Computed values

rock-salt scandium(III) nitride (space group Fm-3m, cubic), under biaxial strain of -1% in the (001) plane | PBEsol | volume 11 Å3/atom [experimental value: unstrained ScN (Fm-3m): volume = 11.39 Å³/atom (diffraction)]
marcasite FeTe2 (space group Pnnm), +2% uniaxial strain along [010] | SCAN | computed minimum direct band gap 0.770 eV
InAlN2 (space group P3m1), +0.5% biaxial strain in the (0001) plane | MACE-MPA-0 (machine-learned potential) | volume 13 Å3/atom
AlLaO6SnTi (space group F-43m, cubic) | PBEsol | a-axis lattice constant 7.679 angstrom | theoretical density 6.284 g/cm³ | average nearest-neighbor distance 2.065 angstrom | shortest center-to-vertex distance in the Sn coordination polyhedron 2.715 angstrom | distance from Sn to its farthest first-shell neighbor 2.715 angstrom
rock-salt VC (space group Fm-3m) | PBEsol (remark: without LO-TO splitting) | highest-frequency Γ mode without LO–TO splitting 576 1/cm
Al3Co3TaTi (space group Pmm2, orthorhombic), at p = 6 GPa | LDA | computed Eg 0.0 eV
BiFTe (space group P6_3mc, hexagonal) | PBE+D3(BJ) | mean clamped-ion dielectric constant 9.746 | directionally averaged long-wavelength refractive index 3.122 | frequency of the lowest Γ-point optical mode (negative values denote imaginary frequencies) 10.46 1/cm
rock-salt calcium monosulfide, under uniaxial strain of +2% in the [001] direction | PBEsol | computed minimum direct band gap 3.058 eV [experimental value: unstrained CaS (NaCl type, Fm-3m): smallest direct gap = 5.34 eV (single crystal, 2 K, direct gap at X point)]
C2Hf5N3 (space group C2/m, monoclinic), (001) biaxial strain, ε∥ = -4.5%, ε⊥ = 0 | PBE | average nearest-neighbor distance 2.194 angstrom | shortest center-to-vertex distance in the C coordination polyhedron 2.189 angstrom | distance from C to its farthest first-shell neighbor 2.268 angstrom
LiLaVAs2 (space group Pmmm), +3.6% biaxial strain in the (100) plane, other dimensions held | rSCAN | total magnetic moment per atom 0.5 μB per atom
Cu5Sn2Te7 (space group C2, monoclinic), ε = -3% along [001], all other strain components zero | PBEsol | electronic density of states near the Fermi level (within about 0.4 eV) 0.253 states/eV per atom | strain energy per atom 6.087 meV per atom | stress along the uniaxial loading direction (positive for tension) -2.464 GPa
InNaO (space group P4/mmm, tetragonal) | PBEsol | theoretical density 5.145 g/cm³ | average nearest-neighbor distance 2.268 angstrom | a-axis lattice constant 3.344 angstrom | lattice parameter c 4.438 angstrom | average Na-site bond length (2 nearest neighbors) 2.365 angstrom
thallium monobromide, two-dimensional (2D) nanosheet, both in-plane lattice constants changed by +3.2% | LDA | strain energy per atom 9.717 meV per atom | mean normal membrane stress (tension positive) 0.931 N/m
parkerite-type Bi2Pd3Se2, under biaxial strain of +3% in the (010) plane | r²SCAN | electronic density of states near the Fermi level (within about 0.4 eV) 0.296 states/eV per atom
lanthanum yttriate (space group P3m1, trigonal), under uniaxial strain of -1.5% in the [1-100] direction | PBE (remark: doubtful) | harmonic average of the effective mass of holes over crystal directions 1.172 m0
gallium monophosphide (space group R-3m, rhombohedral), under biaxial strain of +0.5% in the (11-20) plane | PBEsol | volume 20 Å3/atom [experimental value: unstrained GaP (F-43m): volume = 20.24 Å³/atom (diffraction)]
platinum disulphide (space group P-3m1, trigonal), under biaxial strain of -1% in the (0001) plane | LDA | frequency of the lowest Γ-point optical mode (negative values denote imaginary frequencies) 299.5 1/cm
Li5N2ScTe (space group P4/mmm, tetragonal), at the lattice parameters of Li5GaN2Te | LDA | average nearest-neighbor distance 2.058 angstrom | average Sc-site bond length (2 nearest neighbors) 1.969 angstrom
CuFeOSe (space group P3m1, trigonal) | revPBE (remark: not the ground state) | electronic density of states near the Fermi level (within about 0.2 eV) 0.639 states/eV per atom | Fermi velocity averaged over the Fermi surface 2.189 10⁵ m/s | near-EF spin polarization -51.90 % | maximum atom-resolved spin moment 3.551 μB
GeO8Ti3 (space group Cm, monoclinic) | GFN1-xTB (tight binding) (remark: doubtful: it relaxed to a cell whose proportions differ from the given one's by over 8%) | computed Eg 1.8 eV
AgScSe2 (space group R3m, rhombohedral) | PBE | ΔEf -1.1 eV atom⁻¹
S4TaW (space group P-6m2, hexagonal), under biaxial strain of -2% in the (0001) plane | rev-vdW-DF2 | volume 18 Å3/atom
zinc tin nitride (space group R3m, rhombohedral), under biaxial strain of +2% in the (0001) plane | PBEsol | strain energy per atom 9.944 meV per atom | mean in-plane stress (negative in compression) 5.873 GPa
Al4AsP2Sb (space group Cm, monoclinic) | WC (remark: doubtful: it includes the strain energy of another functional's geometry) | ΔEf -0.4 eV atom⁻¹
BiCu3 (space group Fm-3m, cubic) | PET-MAD-S 1.6 (machine-learned potential) | ΔEf 0.3 eV atom⁻¹
Re3P (space group I-42m) | PET-OMat-S (machine-learned potential) | frequency of the lowest Γ-point optical mode (negative values denote imaginary frequencies) 17.37 1/cm
MoSi2-type Al2Os | PBEsol | frequency of the lowest Γ-point optical mode (negative values denote imaginary frequencies) 252.2 1/cm
InBiOTe (space group P4/nmm) | revTPSS (remark: doubtful: it includes the strain energy of another functional's geometry) | ΔEf -0.6 eV atom⁻¹
NaBBr4 (space group Cmcm) | PBEsol | volume 30 Å3/atom
ScPb2TaO6 (space group Amm2), +0.5% uniaxial strain along [001] | PBEsol | frequency of the lowest Γ-point optical mode (negative values denote imaginary frequencies) 45.39 1/cm
Mg4O9Sb2 (space group P-3c1, trigonal) | PET-MAD-S 1.6 (machine-learned potential) | elastic constant C44 89.29 GPa | Hill-averaged Poisson ratio 0.248 | isotropic aggregate VP 7.465 km/s | speed of sound (shear waves, polycrystal) 4.321 km/s | Debye temperature derived from elastic moduli 646.0 K
AlN6Sc4Y (space group C2, monoclinic) | r²SCAN | computed minimum direct band gap 1.429 eV